{"formula": "ZnSiN2 (zinc silicon nitride)", "sg": "P3m1", "case": "(10-10)-plane biaxial strain: +1%", "xc": "GGA-PBEsol", "hole mass (harmonic mean over directions) [m_e]": 0.601, "shear modulus (Hill average) [GPa]": 94.60, "Young's modulus (Hill average) [GPa]": 239.8, "energy relative to the unstrained cell [meV/atom]": 2.064, "mean in-plane stress, positive in tension [GPa]": 3.674}
{"formula": "cassiterite (tin dioxide)", "case": "1.5 GPa", "xc": "GLLB-SC", "hole mass (harmonic mean over directions) [m_e]": 1.790}
{"formula": "Ga2AlP3", "sg": "I-4m2", "xc": "RPBE", "hole mass (harmonic mean over directions) [m_e]": 0.246}
{"formula": "BN (boron nitride)", "sg": "F-43m", "case": "(111)-plane biaxial strain: +1%", "xc": "GLLB-SC", "hole mass (harmonic mean over directions) [m_e]": 0.642}
{"formula": "β-silicon carbide", "case": "-2.4% [110] uniaxial strain", "experiment": "unstrained SiC (3C, F-43m): hole mass = 0.45 m_e", "xc": "GGA-PBEsol", "hole mass (harmonic mean over directions) [m_e]": 0.504, "energy relative to the unstrained cell [meV/atom]": 9.381, "uniaxial stress, positive in tension [GPa]": -11.62}
{"formula": "wurtzite ZnO", "sg": "P63mc", "experiment": "hole mass = 0.59 m_e (overall value), shear modulus = 44.2 GPa (zincite, polycrystal, 298 K, 99% dense, ultrasonic interferometry), Young's modulus = 124 GPa (298 K), C11 = 209.7 GPa (single crystal, 300 K), C12 = 121 GPa (wurtzite)", "xc": "GGA-PBEsol", "hole mass (harmonic mean over directions) [m_e]": 0.391, "shear modulus (Hill average) [GPa]": 40.71, "Young's modulus (Hill average) [GPa]": 111.7, "elastic constant C11 [GPa]": 204.7, "elastic constant C12 [GPa]": 124.4}
{"formula": "ScGaAlN3", "sg": "P3m1", "case": "lattice fixed to that of ScInAlN3", "xc": "PW91", "hole mass (harmonic mean over directions) [m_e]": 0.667}
{"formula": "RbKMg2F6", "sg": "Fm-3m", "xc": "GGA-PBEsol", "remark": "doubtful", "hole mass (harmonic mean over directions) [m_e]": 2.452}
{"formula": "antifluorite Rb2Se", "sg": "Fm-3m", "case": "-1.2% biaxial strain in the (001) plane", "xc": "GGA-PBE", "remark": "doubtful", "hole mass (harmonic mean over directions) [m_e]": 2.497}
{"formula": "Cu2O (cuprous oxide)", "sg": "Pn-3m", "case": "4 GPa", "experiment": "Cu2O (cuprite, Pn-3m) at ambient pressure: hole mass = 0.58 m_e", "xc": "DFT-LDA", "hole mass (harmonic mean over directions) [m_e]": 0.340}
{"formula": "MgZn2Se3", "sg": "I-4m2", "xc": "PBE+U", "hole mass (harmonic mean over directions) [m_e]": 0.327}
{"formula": "ScYGaN3", "sg": "P3m1", "xc": "GGA-PBEsol", "hole mass (harmonic mean over directions) [m_e]": 0.611, "shear modulus (Hill average) [GPa]": 80.43, "Young's modulus (Hill average) [GPa]": 212.1, "elastic constant C11 [GPa]": 347.1, "elastic constant C12 [GPa]": 140.1}